Q: What does r2SCAN+rVV10 give for Pd3Te2 [R32]?
A: The average volume per atom is 21.1 Å^3/atom.

Task: estimate the HSEsol result for Sc2TaB2 [C2/c].
Answer: average volume per atom 16.0 Å^3/atom

Q: What does PET-OMAD-S (machine-learned potential) give for In5AlP6 [R3]?
A: The average volume per atom is 24.5 Å^3/atom.

Q: What does DFT-PBEsol give for Ca4Zn4AsP3H4 [Cm]?
A: The average volume per atom is 16.4 Å^3/atom.

Q: What does PET-OMat-S (machine-learned potential) give for GaAl3N2SbAs [Cm]?
A: The average volume per atom is 18.1 Å^3/atom.

Q: What does PET-OMAD-S (machine-learned potential) give for Ga7N3SbAs3 [R3]?
A: The average volume per atom is 17.5 Å^3/atom.

Task: estimate the DFT-PBEsol result for CrMnRuSb [F-43m] (remark: doubtful).
Answer: average volume per atom 14.2 Å^3/atom

Task: estimate the DFT-PBEsol result for Sn3BiTe4 [R-3m].
Answer: average volume per atom 31.3 Å^3/atom

Q: What does DFT-r2SCAN give for Y2Sc2Cu4O4Te3Se [I4mm]?
A: The average volume per atom is 17.3 Å^3/atom.

Task: estimate the DFT-PBEsol result for Ir2Co3 [I4/mmm].
Answer: average volume per atom 12.0 Å^3/atom

Q: What does DFT-HSE06 give for Sc8TaSbS4 [Amm2]?
A: The average volume per atom is 20.7 Å^3/atom.

Measurements on Sr2Bi2O2Se3 (P21/c) find a volume of 24.33 Å³/atom (295 K, diffraction).
Task: estimate the PET-OMAD-S (machine-learned potential) result for Sr2Bi2O2Se3 [C2/m].
Answer: average volume per atom 23.9 Å^3/atom

Task: estimate the r2SCAN+SOC result for Ge5Si [P2_1/m].
Answer: average volume per atom 22.3 Å^3/atom

Task: estimate the DFT-r2SCAN result for Zn3PbSe4 [Pm-3m].
Answer: average volume per atom 21.6 Å^3/atom

Q: What does PET-OMat-S (machine-learned potential) give for CaZnPtGe2 [I-4m2]?
A: The average volume per atom is 19.2 Å^3/atom.

Q: What does DFT-PBEsol give for TaRhCu4 [F-43m]?
A: The average volume per atom is 12.4 Å^3/atom.

Task: estimate the DFT-r2SCAN result for ZrSe2 (zirconium(IV) selenide) [C2/m].
Answer: average volume per atom 21.9 Å^3/atom

Task: estimate the DFT-r2SCAN result for Ga4Al2N3AsP2 [R3].
Answer: average volume per atom 15.6 Å^3/atom

Task: estimate the MACE-MPA-0 (machine-learned potential) result for Hf3Co2Li3 [P-62m].
Answer: average volume per atom 17.0 Å^3/atom

Task: estimate the DFT-r2SCAN result for Cu4CoSi2S7 [C2] (remark: not the ground state).
Answer: average volume per atom 17.5 Å^3/atom

Task: estimate the PET-OMat-S (machine-learned potential) result for Zr2VCo3 [R-3m].
Answer: average volume per atom 14.3 Å^3/atom

Q: What does DFT-PBEsol give for IrPt8 [I4/mmm]?
A: The average volume per atom is 14.9 Å^3/atom.

Experimentally, PdSn (Pnma) has a volume of 18.74 Å³/atom (diffraction).
Task: estimate the DFT-PBEsol result for PdSn [P6_3/mmc].
Answer: average volume per atom 19.7 Å^3/atom

Q: What does DFT-r2SCAN give for CaMg2Cu2 [C2/m]?
A: The average volume per atom is 21.3 Å^3/atom.